Within r2SCAN+D4, Ag2InGaSe4 (P-3m1) is found to have a volume of 25.4 Å³ per atom.

Bi6S2Te7 (C2/m) (under biaxial strain of -3% in the (100) plane) was studied in PET-MAD-S 1.6+D3(BJ) (machine-learned potential), where its volume equals 33.1 Å³ per atom.

SiSe2 (P-3m1) was studied in BEEF-vdW (remark: doubtful: it relaxed to a cell whose proportions differ from the given one's by over 8%), where its volume equals 23.7 Å³ per atom. As measured, SiSe2 (Ibam) has a volume of 28.28 Å³/atom (diffraction).

Within PBEsol, Sr4Al2C (I41/amd) is found to have a volume of 30.0 Å³ per atom.